First-principles data

According to r²SCAN+U, Y8WMo7O24 [P1] (gap: HSE06, wavelength: 589, thickness: 500) has a calculated Kane parameter Ep for the transition across the lowest direct bandgap of 0.12 eV. According to r²SCAN+rVV10, the (105) surface of Ir2LaSi2 [I4/mmm] has a surface formation energy of 1.91 J/m². According to r2SCAN meta-GGA, the (100) surface of AcAs2Ni2 [Imm2] (no spin) has a work function Φ of 2.13 eV. At the r²SCAN+rVV10 level, I3OTa [P63/mcm] shows an atomic volume of 37.5 Å³/atom. According to r²SCAN+rVV10, Cu6Li8Te7 [R3] has a net spin moment of 0.00 μB per atom. According to r²SCAN+rVV10, Na3ScF6 [Ia-3] has a ΔEf of -3.54 eV per atom. At the r2SCAN meta-GGA level, NiSnYb [Pnma] shows a D_calc of 9.68 g/cm^3, an energy relative to the most stable decomposition products of -53 meV per atom, a cohesion energy of 3.90 eV per atom and an electronic density of states at the Fermi level N(EF) of 1.00 per eV per atom. According to HSE06 hybrid DFT, NbRb3S3Te [Pnma] has a calculated band gap of 2.93 eV. At the r2SCAN meta-GGA level, O14TiZn13 [P1] shows a bulk modulus B0 of 141 GPa. At the r2SCAN meta-GGA level, Ba7O32Ru8 [P-4] shows an atomic volume of 17.0 Å³/atom. At the r2SCAN meta-GGA level, the (211) surface of Cu2GeNi2Zn3 [Pn-3m] (no spin) shows a surface formation energy of 1.40 J/m². At the r²SCAN+rVV10 level, the (11-26) surface of CaSi2Te6Y [P312] shows a surface formation energy of 0.26 J/m². According to r2SCAN meta-GGA, BiI4LaO4Pr2 [P4mm] (remark: 4f moments left out) has a net spin moment of 0.00 μB per atom. According to r2SCAN meta-GGA, O2Y3 [Immm] has a ΔEf of -2.40 eV per atom. At the r2SCAN meta-GGA level, the (21-2) surface of Bi23IrO36 [P1] shows a surface formation energy of 0.37 J/m². At the r2SCAN meta-GGA level, Hf8N9 [Immm] shows an atomic volume of 12.2 Å³/atom. At the r2SCAN meta-GGA level, the (101) surface of Ga2GeNi3Si3 [Pmmn] (no spin) shows a surface formation energy of 1.25 J/m². According to r2SCAN meta-GGA, AgInZr [Pnma] has a shear modulus G of 34 GPa and a modulus of elasticity in tension of 92 GPa. According to r2SCAN meta-GGA, MnGa3Nb11WO36 [P1] has a ΔEf of -2.63 eV per atom. According to RPBE, the (0001) surface of Ti2Rh3GeSb3 [P3m1] has a RPBE adsorption energy of O of 1.17 eV, a CO adsorption energy using the revised PBE functional of Hammer, Hansen and Nørskov of -0.56 eV and an O adsorption energy minus CO adsorption energy (RPBE) of 1.73 eV. At the r²SCAN+U level, ceria (CeO2) [Fm-3m] shows a calculated minimum direct energy gap of 2.30 eV. Experimentally, it has a smallest direct gap of 3.27 eV (cubic fluorite, powder, UV-vis absorption). According to HSE06+D3, CaCd2ClHHg2O5 [P63mc] has a calculated minimum direct energy gap of 2.36 eV, a calculated band gap including spin-orbit coupling of 2.37 eV, a D_calc of 6.72 g/cm^3 and an energy relative to the most stable decomposition products of 23 meV per atom. At the r2SCAN meta-GGA level, Ge9S16Te4 [I-4] shows a ΔEf of -0.28 eV per atom. According to r2SCAN meta-GGA, Ir8Ru [I4/mmm] has a bulk modulus B0 of 376 GPa.